Sc2Al3N5 (Imm2) was studied in r²SCAN (remark: without LO-TO splitting), where its highest optical phonon frequency at Γ equals 768 cm^-1.
Within PET-OMat-S (machine-learned potential), ordered Ga0.5Al0.5Se (Pnma) (remark: without LO-TO splitting) is found to have a highest optical phonon frequency at Γ of 410 cm^-1.
Within GGA-PBEsol, Na2HfWO6 (R-3) (remark: without LO-TO splitting) is found to have a highest optical phonon frequency at Γ of 922 cm^-1.
Within PET-OMat-S (machine-learned potential), Mg3Sc3Au2 (P-62m) (remark: without LO-TO splitting) is found to have a highest optical phonon frequency at Γ of 258 cm^-1.
Within HSE, Y2C3N6 (C2/m) ((001) biaxial strain, ε = -4.5%) (remark: without LO-TO splitting) is found to have a highest optical phonon frequency at Γ of 2161 cm^-1.
Within GGA-PBEsol, YScO3 (Imma) (remark: without LO-TO splitting) is found to have a highest optical phonon frequency at Γ of 695 cm^-1.
CaGd2InS (P4/mmm) was studied in GGA-PBEsol (remark: not the ground state; without LO-TO splitting), where its highest optical phonon frequency at Γ equals 424 cm^-1.
LiCu3TiTe4 (P-43m) ((111) biaxial strain, ε = +1.5%) was studied in HSEsol+SOC (remark: without LO-TO splitting), where its highest optical phonon frequency at Γ equals 312 cm^-1.
MnCo (Pm-3m) was studied in MACE-MPA-0 (machine-learned potential) (remark: without LO-TO splitting), where its highest optical phonon frequency at Γ equals 212 cm^-1.
As4O7 (P-1) was studied in HSE (remark: without LO-TO splitting), where its highest optical phonon frequency at Γ equals 890 cm^-1.
AgFeO2 (I-42d) was studied in GGA-PBEsol (remark: without LO-TO splitting), where its highest optical phonon frequency at Γ equals 622 cm^-1. Experiment gives AgFeO2 (3R delafossite, R-3m) a highest zone-centre phonon of 645 cm⁻¹ (single crystal, 300 K, Raman spectroscopy).
Within r²SCAN, Al2Se3 (Cc) ((001) biaxial strain, ε = -1%) (remark: without LO-TO splitting) is found to have a highest optical phonon frequency at Γ of 428 cm^-1.
LiCd2AlSe4 (I-42m) was studied in PET-MAD-S 1.6 (machine-learned potential) (remark: without LO-TO splitting), where its highest optical phonon frequency at Γ equals 351 cm^-1.
RuAl2 (I4/mmm) ([001] axis strained uniaxially by +2.25%) was studied in r²SCAN (remark: without LO-TO splitting), where its highest optical phonon frequency at Γ equals 443 cm^-1.
Within PET-OMat-S (machine-learned potential), MnFe2Ni (P4/mmm) (at p = 2.5 GPa) (remark: doubtful: it relaxed to a cell whose proportions differ from the given one's by over 8%; without LO-TO splitting) is found to have a highest optical phonon frequency at Γ of 298 cm^-1.
SnHgS2 (P-3m1) was studied in GGA-PBEsol (remark: without LO-TO splitting), where its highest optical phonon frequency at Γ equals 339 cm^-1.